| compound | space group | system | measured | theory | volume [Å³ per atom] |
|---|---|---|---|---|---|
| monoclinic SbTeCl | C2/m, monoclinic | - | - | HSE06+D3(BJ) | 29 |
| Ni2AuAl | P4/mmm | - | - | HISS | 13 |
| hexagonal SrHgSn | P6_3mc, hexagonal | uniaxially strained by +2% along [0001] | - | DFT-r2SCAN | 30 |
| orthorhombic CsAg2Bi | Pmmn, orthorhombic | - | - | DFT (LDA) | 32 |
| hexagonal NaAlAsH | P6_3mc, hexagonal | under 9 GPa | - | PBE0 | 16 |
| rhombohedral ZnIrF6 | R-3, rhombohedral | - | - | DFT-r2SCAN | 12 |
| rhombohedral TaNb3V6Al2 | R3m, rhombohedral | - | - | PET-OMat-S (machine-learned potential) | 15 |
| stannite Ag2CoSnS4 | - | -0.8% isotropic strain within the (100) plane | - | DFT-HSE06 | 23 |
| Zr3IrCoNiAl3 | P-6 | - | - | WC | 16 |
| tetragonal Li2ZnSnTe4 | I-42m, tetragonal | - | - | r²SCAN+D3(BJ)-ATM | 31 |
| orthorhombic tridymite (SiO2) | C222_1, orthorhombic | - | volume = 15.08 Å³/atom (diffraction) | DFT-r2SCAN | 15 |
| tetragonal RuRh4Ga5 | P4/mmm, tetragonal | - | - | DFT-HSE06 | 13 |
| monoclinic Cs2Cd2SSe2 | C2/m, monoclinic | - | - | PET-OMAD-S (machine-learned potential) | 33 |
| trigonal Zr2RuN3 | P-3m1, trigonal | - | - | DFT-PBEsol | 11 |
| tetragonal MgY2Zn | P4/mmm, tetragonal | - | - | vdW-DF2 | 26 |
| orthorhombic EuPd2Pt2Ag | Imm2, orthorhombic | - | - | DFT-HSE06 | 18 |